First-principles data

[HSEsol] marcasite-type RuSb₂ (010) [#58], 16.7 Å thick layer (remark: doubtful: the step to a band edge, which was taken from another method's bands, may not hold here): electron affinity (EA) = 4.8 eV
[HSE06@PBE] rhombohedral MgZnTe₂ (11-20) [#160], 8.8 Å thick layer: electron affinity (EA) = 3.1 eV
[PBE0@PBE] beta-Si₃N₄ (0001), 7.3 Å thick layer: electron affinity (EA) = 3.0 eV [lab value: Si3N4 (amorphous): electron affinity 2.1 eV]
[PBE+D3] rhombohedral InGaSe₂ [#160], 2D form, number of layers: 3 (remark: doubtful): electron affinity (EA) = 4.4 eV
[PBE] wurtzite InSb (11-20), 4.7 Å thick layer: electron affinity (EA) = 3.6 eV [lab value: InSb (F-43m): electron affinity 4.59 eV (300 K)]
[HSE06@PBE] orthorhombic InGa₂P₃ (110) [#36], 3.9 Å thick layer: electron affinity (EA) = 3.2 eV
[HSE06@PBE] rhombohedral GaAlO₃ (0001) [#148], 4.4 Å thick layer: electron affinity (EA) = 2.6 eV
[PBE] rocksalt MgS (001) [#225], 13.1 Å thick layer: electron affinity (EA) = 2.8 eV
[HSE06@PBE] B4N3P [Cm], (010) surface, 6.8 Å film: electron affinity (EA) = 3.0 eV
[PBE] rhombohedral SnSiGe₂ (11-20) [#160], H-capped slab of thickness 8.2 Å: electron affinity (EA) = 3.5 eV
[HSE06] In₅GaS₆, 2D form (remark: doubtful): electron affinity (EA) = 3.9 eV
[HSE06@PBE] orthorhombic HfO₂ (001) [#61], 10.1 Å thick layer: electron affinity (EA) = 3.3 eV [lab value: HfO2 (phase not stated): electron affinity 2.5 eV]
[B3LYP] orthorhombic TiO₂ (001) [#62], 18.1 Å thick layer: electron affinity (EA) = 3.5 eV [lab value: TiO2 (rutile, P42/mnm): electron affinity 4 eV]
[PBE0@PBE] trigonal SnSSe [#156], 2D form, number of layers: 3 (remark: doubtful): electron affinity (EA) = 4.7 eV
[optB88-vdW] monoclinic InScO₃ (001) [#12], 19.7 Å thick layer: electron affinity (EA) = 4.0 eV
[HSE06@PBE] orthorhombic CsCNO (100) [#62], 11.7 Å thick layer: electron affinity (EA) = 1.1 eV
[HSEsol] trigonal In₂AlP₂As (11-20) [#156], 8.2 Å thick layer: electron affinity (EA) = 3.9 eV
[optB88-vdW] rhombohedral Li₄AuCuSb₂ (11-20) [#160], 11.3 Å thick layer: electron affinity (EA) = 3.6 eV
[r2SCAN] LaZnSbO [P4/nmm], (100) surface, 8.4 Å film: electron affinity (EA) = 2.3 eV
[optB88-vdW] monoclinic Pt₂SSe₃ [#6], 2D form, number of layers: 1 (remark: doubtful): electron affinity (EA) = 4.3 eV
[HSE06@PBE] ZnSe (110), 10.0 Å thick layer: electron affinity (EA) = 3.5 eV [lab value: electron affinity 4.12 eV ((110) face, photoemission ionisation energy minus band gap)]
[LAK] orthorhombic SnSiO₄ (010) [#65], 12.9 Å thick layer: electron affinity (EA) = 5.2 eV
[r²SCAN+D3(BJ)] orthorhombic WSeTe [#62], 2D form, number of layers: 2: electron affinity (EA) = 3.6 eV
[PW91] orthorhombic HgGeSe₂ (100) [#31], 3.9 Å thick layer: electron affinity (EA) = 5.3 eV
[PBEsol] orthorhombic SnS (010) [#62], 10.0 Å thick layer: electron affinity (EA) = 4.2 eV [lab value: SnS (Pnma): electron affinity 3.65 eV (single crystal, 300 K, XPS and IPES)]
[PBE] stishovite (SiO2) [P42/mnm], (001) surface, 8.1 Å film: electron affinity (EA) = 4.4 eV [lab value: SiO2 (amorphous): electron affinity 0.9 eV (300 K, approximate)]
[PBE] orthorhombic GeSiO₄ (110) [#20], 10.2 Å thick layer (remark: doubtful: a label or description may not fit the structure that was computed): electron affinity (EA) = 4.5 eV
[PBEsol] rhombohedral Cd₂SeTe (11-20) [#160], 11.1 Å thick layer: electron affinity (EA) = 4.2 eV
[PBEsol] rhombohedral ZnSiN₂ (11-20) [#160], 9.2 Å thick layer: electron affinity (EA) = 4.3 eV
[r²SCAN+rVV10] trigonal GaAlN₂ (11-20) [#156], 7.9 Å thick layer: electron affinity (EA) = 3.5 eV
[PBEsol] Sn₂S₃Se, 2D form: electron affinity (EA) = 5.3 eV
[PBEsol] ecandrewsite (ZnTiO₃), (0001)-oriented surface, 13.8 Å thick layer: electron affinity (EA) = 3.3 eV